Simulation summary

Calculations on Magnéli phase V₉O₁₇ (-0.75% equibiaxial strain in (001)) with hybrid DFT (HSE06) (remark: doubtful: the cells may differ in a second way, such as a distortion that only some of them made, so their differences needn't come from the stated change) yield a theoretical VBM–CBM gap of 0.49 eV.
In the lab, unstrained Ta2Co (I4/mcm) shows a = 6.116, c = 4.969 Å (diffraction). Calculations on Ta2Co [I4/mcm] (-2% biaxial strain in the (110) plane) with DFT (r2SCAN) yield a unit-cell edge length a of 6.094 Å, a unit-cell edge length c of 4.868 Å, a D_calc of 15.47 g cm⁻³, an average nearest-neighbor distance of 2.539 Å, a minimum first-shell coordination distance d_min of Co of 2.434 Å and a longest Co bond length in the first coordination shell of 2.622 Å.
With BEEF-vdW, we obtain for tetragonal WCu₃ intermetallic [P4/mmm, No. 123] a volume per atom of 13.3 Å3/atom.
Calculations on trigonal HfBaAs₂O₈ [P3̄m1, No. 164] with SCAN yield an orientationally averaged effective hole mass (harmonic average) of 1.933 m0 and a median optical transition energy of 10.22 eV.
Calculations on rhombohedral Al₃In₂AsP₄ [R3m, No. 160] with DFT (r2SCAN) yield a D_calc of 3.679 g cm⁻³, an average nearest-neighbor distance of 2.424 Å, a unit-cell edge length a of 4.014 Å, a unit-cell edge length c of 49.43 Å and a ⟨d_NN⟩ (P site, 4-fold coordination) of 2.451 Å.
With DFT (r2SCAN), we obtain for VNiBi [P63/mmc] (remark: not the ground state) a total magnetic moment per atom of 0.98 μB/atom.
With PET-OMat-S (machine-learned potential), we obtain for Co3GeTe4 [I-42m] (remark: without LO-TO splitting) a highest phonon wavenumber at q = 0 (without LO–TO splitting) of 239 cm-1.
Calculations on tetragonal CrMnCo₄Al₂ intermetallic [P4/mmm, No. 123] with SevenNet-l3i5 (machine-learned potential) (remark: without LO-TO splitting) yield a highest phonon wavenumber at q = 0 (without LO–TO splitting) of 306 cm-1.
With DFT (PBEsol), we obtain for tetragonal Sc₂NiPd intermetallic [P4/mmm, No. 123] a ΔE_f of -0.70 eV/atom.
Calculations on tetragonal CsLi₂Br₃ (cesium lithium bromide) [P4̄m2, No. 115] with hybrid DFT (HSE06) yield a compression modulus of 17 GPa.
With LAK, we obtain for rhombohedral Na₂LiAu₃C₆ (sodium lithium gold carbide) [R32, No. 155] a lowest photon energy hν with α ≥ 10 μm⁻¹ of 2.717 eV, a reflectance R at λ = 589 nm of 17.28 %, a refractive index n (λ = 589 nm) of 2.423, a k (589 nm) of 0.001, a refractive index n (λ = 193 nm) of 1.282 and a k (193 nm) of 0.726.
Calculations on Ta4ReWMnCr [Pmm2] with DFT (PBEsol) yield a N(E) within ~0.4 eV of E_F of 0.589 states/eV per atom.
With DFT (PBEsol), we obtain for trigonal TaBaSbO₆ [P312, No. 149] a median optical transition energy of 8.564 eV.
Calculations on monoclinic RhSeSO₈ [Cm, No. 8] (pressurized to 2 GPa) with vdW-DF-C09 yield a total magnetic moment per atom of 0.09 μB/atom.
Calculations on rhombohedral AlIn₄N₄Sb [R3m, No. 160] (-1% equibiaxial strain in (0001)) with DFT-LDA yield a N(E) within ~0.2 eV of E_F of 0.165 states/eV per atom.
With PET-MAD-S 1.6 (machine-learned potential), we obtain for rhombohedral Zn₃Sn₂Se₃Te₂ [R3̄m, No. 166] a volume per atom of 23.9 Å3/atom.
With DFT (PBEsol), we obtain for Zr2S [P63/mmc] (at 5 GPa) a volume per atom of 19.0 Å3/atom.
Calculations on triclinic C₂₆H₁₂F₆P₂S₄ [P1̄, No. 2] with r2SCAN+D3(BJ) yield an orientationally averaged effective hole mass (harmonic average) of 3.156 m0, a VRH shear modulus G of 4.62 GPa, an E_VRH of 12.27 GPa and a Poisson's ratio (Hill) of 0.327.
With DFT (r2SCAN), we obtain for CaBiSe2Br [C2/m] (-1.5% biaxial strain in the (001) plane) an orientationally averaged effective hole mass (harmonic average) of 1.638 m0, an E_strained − E_unstrained of 3.095 meV/atom and an average in-plane stress (tensile positive) of -1.050 GPa.
With WC, we obtain for cubic GaLiC₄N₄ [P4̄3m, No. 215] a volume per atom of 21.1 Å3/atom.
With PBEsol+D3(BJ), we obtain for trigonal Hg₂ZnSb₂ (mercury zinc antimonide) [P3m1, No. 156] (+1% equibiaxial strain in (0001)) a N(E) within ~0.2 eV of E_F of 0.425 states/eV per atom.
Calculations on hexagonal LiAgC₂ (lithium silver carbide) [P6̄m2, No. 187] with optPBE-vdW yield a compression modulus of 41 GPa.
Calculations on triclinic C₁₄H₁₆N₂O₆ [P1̄, No. 2] (pressurized to 8 GPa) with rVV10 (remark: doubtful: the cell isn't fully relaxed; without LO-TO splitting) yield a highest phonon wavenumber at q = 0 (without LO–TO splitting) of 3550 cm-1.
Calculations on Fe2PdNi5 [Pbam] (+1% biaxial strain in the (001) plane) with EAM (force field) yield an E_strained − E_unstrained of 0.852 meV/atom and an average in-plane stress (tensile positive) of 1.107 GPa.